First-principles data

DFT (PBEsol) run on InGaNAs (R3m), substitutional Cd impurity at the In site (Cd_In), 1 in 7 finished: density of states N(E) averaged over approximately EF ± 0.4 eV = 0.129 states/eV per atom
DFT-LDA run on BaPbGe2 (C2/m) (remark: doubtful) finished: density of states N(E) averaged over approximately EF ± 0.4 eV = 0.452 states/eV per atom
DFT (PBEsol) run on WGeSi (I4mm), neutral Ge monovacancy (V_Ge), 27-atom cell finished: density of states N(E) averaged over approximately EF ± 0.4 eV = 0.339 states/eV per atom
DFT (PBE) run on Hf3Zr4N7 (P-1), substitutional F impurity at the N site (F_N) (next to 6 Zr), 1 in 14 finished: density of states N(E) averaged over approximately EF ± 0.4 eV = 0.333 states/eV per atom
DFT (PBE) run on C15 HfFe2, substitutional Pt impurity at the Fe site (Pt_Fe), 1 in 16 finished: density of states N(E) averaged over approximately EF ± 0.4 eV = 0.842 states/eV per atom, spin polarization ratio near the Fermi energy = -18.50 %, total spin moment ms of the cell = 25.07 Bohr magnetons, maximum local spin moment = 1.956 Bohr magnetons
r2SCAN+rVV10 run on W2Mo2SeTe7 (Pm), neutral Te-on-W antisite defect (Te_W) (next to 2 Mo and 6 Te), 24-atom cell finished: density of states N(E) averaged over approximately EF ± 0.4 eV = 0.342 states/eV per atom
DFT-LDA run on Hf2ReS3Se3, two-dimensional structure (remark: doubtful) finished: density of states N(E) averaged over approximately EF ± 0.4 eV = 0.550 states/eV per atom
DFT (PBE) run on L12 Ni3Pt (Pm-3m) finished: density of states N(E) averaged over approximately EF ± 0.4 eV = 1.513 states/eV per atom, spin polarization ratio near the Fermi energy = -55.81 %, maximum local spin moment = 0.719 Bohr magnetons
revPBE+D3(BJ) run on Ca3Hg3AsP2 (P-6) finished: density of states N(E) averaged over approximately EF ± 0.4 eV = 0.379 states/eV per atom
r2SCAN meta-GGA run on PbSnSe2Te (R3m), neutral Te monovacancy (V_Te), 35-atom cell finished: density of states N(E) averaged over approximately EF ± 0.4 eV = 0.465 states/eV per atom
DFT-LDA run on AlB2-type chromium diboride finished: density of states N(E) averaged over approximately EF ± 0.4 eV = 0.759 states/eV per atom, spin polarization ratio near the Fermi energy = 44.93 %, maximum local spin moment = 0.691 Bohr magnetons [experimental value: ordered moment = 0.5 μB (hexagonal C32 (AlB2-type), single crystal, for Cr, neutron scattering)]
DFT (PBEsol) run on LaCu2Ge2 (I4/mmm), substitutional Al impurity at the Ge site (Al_Ge), 1 in 10 finished: density of states N(E) averaged over approximately EF ± 0.4 eV = 0.306 states/eV per atom
AM05 run on VGeH (P-6m2) finished: density of states N(E) averaged over approximately EF ± 0.4 eV = 0.432 states/eV per atom
r2SCAN+D3(BJ)-ATM run on C49 zirconium disilicide, neutral Zr self-interstitial (Zr_i), 30-atom cell finished: density of states N(E) averaged over approximately EF ± 0.4 eV = 0.361 states/eV per atom
vdW-DF-cx run on TaZrTe4 (P2/m) finished: density of states N(E) averaged over approximately EF ± 0.4 eV = 0.508 states/eV per atom
r2SCAN meta-GGA run on Nb3TiN4 (P-6m2), substitutional C impurity at the N site (C_N) (next to 6 Nb), 25% C finished: density of states N(E) averaged over approximately EF ± 0.4 eV = 0.508 states/eV per atom
r2SCAN meta-GGA run on Hf2CSn MAX phase finished: density of states N(E) averaged over approximately EF ± 0.4 eV = 0.333 states/eV per atom
DFT (PBE) run on Mo18B11P (Amm2) finished: density of states N(E) averaged over approximately EF ± 0.4 eV = 0.572 states/eV per atom
optB88-vdW run on TaSnS2 (P63/mmc) (remark: doubtful) finished: density of states N(E) averaged over approximately EF ± 0.4 eV = 0.272 states/eV per atom
DFT-LDA run on rhodium(IV) oxide (RhO2) (P42/mnm) finished: density of states N(E) averaged over approximately EF ± 0.4 eV = 0.590 states/eV per atom
DFT (PBEsol) run on ordered W0.75Mo0.25B2 (P3m1), substitutional Zr impurity at the W site (Zr_W) (site 2 of 3), 8.33% Zr (remark: doubtful: the average over energy may be far from the value at the Fermi level itself, and can even change the other way) finished: density of states N(E) averaged over approximately EF ± 0.4 eV = 0.278 states/eV per atom
DFT-LDA run on ordered TiSi0.75Ge0.25 (P2/m), neutral Ti-on-Si antisite defect (Ti_Si) (site 2 of 3), 32-atom cell finished: density of states N(E) averaged over approximately EF ± 0.4 eV = 0.686 states/eV per atom
r2SCAN meta-GGA run on Pt3ZnS4O2 (Amm2) finished: density of states N(E) averaged over approximately EF ± 0.4 eV = 0.125 states/eV per atom
DFT (PBE) run on SrAl2Si2 (P-3m1), neutral Sr self-interstitial (Sr_i), 45-atom cell finished: density of states N(E) averaged over approximately EF ± 0.4 eV = 0.170 states/eV per atom